crystal & space group & expt. & theory & calculated Eg [eV] \\
\hline
SrCuScS3 & C2/m, No. 12 & SrCuScS3 (Cmcm): band gap = 2.24 eV (powder, diffuse reflectance) & DFT-HSE06 & 1.38 \\
K2MoO2(PO4) & Fmm2, No. 42 & - & DFT-HSE06 & 3.00 \\